First-principles data

La2RuAlO6 (space group P4/mmm)
functional: DFT-PBEsol
cell volume per atom: 11.4 Å^3/atom

rutile SnO2 (space group P42/mnm), -0.8% biaxial strain in the (001) plane
functional: PET-MAD-S 1.6 (machine-learned potential)
cell volume per atom: 12.0 Å^3/atom
experimental value: unstrained SnO2 (P42/mnm): volume 11.92 Å³/atom (diffraction)

Al4ZrC4 (space group P-3m1)
functional: DFT (r2SCAN)
cell volume per atom: 11.8 Å^3/atom

In3Ga2Al2P7 (space group R3m), +2.4% biaxial strain in the (10-10) plane
functional: GFN1-xTB (tight binding)
cell volume per atom: 24.3 Å^3/atom

gallium monophosphide (space group I-4m2)
functional: GFN1-xTB (tight binding)
cell volume per atom: 18.3 Å^3/atom
experimental value: GaP (F-43m): volume 20.24 Å³/atom (diffraction)

Zr3SiO8 (space group Pmmm)
functional: SevenNet-l3i5 (machine-learned potential)
cell volume per atom: 10.5 Å^3/atom

NaBiHf2O6 (space group P4/mmm)
functional: WC
cell volume per atom: 13.5 Å^3/atom

SiGeO4 (space group Cmmm)
functional: SevenNet-0 (machine-learned potential)
cell volume per atom: 8.9 Å^3/atom

GaAlN2 (space group P3m1), at 20 GPa
functional: PBE+D3
cell volume per atom: 10.2 Å^3/atom

CaCu5-type LaCo5, +1.6% biaxial strain in the (11-20) plane
functional: PET-OMat-S (machine-learned potential)
cell volume per atom: 14.6 Å^3/atom
experimental value: unstrained LaCo5 (P6/mmm): volume 14.96 Å³/atom (diffraction)

TiZn2 (space group Fd-3m), started as R32
functional: PET-OMat-S (machine-learned potential)
cell volume per atom: 15.2 Å^3/atom
experimental value: TiZn2 (P63/mmc): volume 15.19 Å³/atom (diffraction)

Cd2Zn2S3Te (space group Pmmm)
functional: DFT-PBEsol
cell volume per atom: 20.0 Å^3/atom

ScPb2VO6 (space group P4/mmm)
functional: DFT-PBE
cell volume per atom: 12.9 Å^3/atom

Ruddlesden-Popper Ba2PbO4 (space group I4/mmm)
functional: DFT-PBE
cell volume per atom: 18.5 Å^3/atom
experimental value: volume 17.44 Å³/atom (diffraction)

α-quartz silicon(IV) oxide, at 3 GPa
functional: non-SCC DFTB (tight binding)
cell volume per atom: 11.3 Å^3/atom
experimental value: SiO2 (P3221) at ambient pressure: volume 12.57 Å³/atom (diffraction)

Pb2ZnCl6 (space group I4/mmm)
functional: rVV10
cell volume per atom: 24.4 Å^3/atom

PdCuTi4 (space group P4/mmm)
functional: MACE-MPA-0 (machine-learned potential)
cell volume per atom: 18.5 Å^3/atom

Li3Ge2 (space group P4/mbm)
functional: DFT-PBE
cell volume per atom: 17.2 Å^3/atom

MgCd2ZnSe4 (space group Amm2), -2.4% uniaxial strain along [100]
functional: PET-OMAD-S+D3(BJ) (machine-learned potential)
cell volume per atom: 25.1 Å^3/atom

ZrMoO6 (space group Pmm2)
functional: PET-OMAD-S (machine-learned potential)
cell volume per atom: 15.5 Å^3/atom

AgCuIn2Se2S2 (space group P-4)
functional: PET-MAD-S 1.6 (machine-learned potential)
cell volume per atom: 24.5 Å^3/atom

HfSn3O6 (space group P4/mmm), at 6 GPa
functional: revTPSS
cell volume per atom: 13.2 Å^3/atom

Hg2SeTe (space group P3m1)
functional: DFT (LDA)
cell volume per atom: 31.0 Å^3/atom

Zr2N (space group P4_2/mnm)
functional: PET-OMAD-S (machine-learned potential)
cell volume per atom: 15.7 Å^3/atom